We ran GGA-PBE on SiC (No. 44) and found that its volume per atom is 11 Å³/atom. Experiment gives SiC (R3m) a volume of 10.35 Å³/atom (diffraction).
When VCdAg2F7 (No. 74) is calculated with PBE+U, the formation energy from the elements is -2.3 eV atom⁻¹.
We ran HSE06@PBE on a freestanding sheet of AlCl3 (under an in-plane biaxial strain of +1%) and found that its calculated Eg is 6.9 eV.
When Al3GaIn4N8 (No. 156) is calculated with PET-OMAD-S (machine-learned potential) (remark: without LO-TO splitting), the highest phonon wavenumber at q = 0 (without LO–TO splitting) is 776 cm-1.
When NiBNP (P-6m2) is calculated with rev-vdW-DF2, the calculated Eg is 0.0 eV.
We ran RPBE on FeCo3 (No. 221) and found that its net magnetization is 1.9 μB/atom.
When Mn3Ni3SbP2 (P-6) is calculated with r²SCAN (remark: doubtful: it includes the strain energy of another functional's geometry), the formation energy from the elements is -0.4 eV atom⁻¹.
We ran WC on L10 PtFe (under biaxial strain of -1.6% in the (001) plane) and found that its calculated Eg is 0.0 eV.
When Ga3InCd2O8 (No. 166) ((0001) in-plane biaxial strain of +2.4%, no out-of-plane cell relaxation) is calculated with GGA-PBEsol, the calculated Eg is 1.2 eV.
When BiNaO2 (No. 194) is calculated with GGA-PBEsol, the calculated min. direct gap is 1.732 eV.
When fcc Ag is calculated with GGA-PBE, the volume per atom is 18 Å³/atom. In the lab, Ag (Fm-3m) shows a volume of 17.06 Å³/atom (diffraction).
We ran GGA-PBEsol on Al4AgNiCo2 (No. 47) (-1.5% strain applied along the [100] axis) and found that its volume per atom is 12 Å³/atom.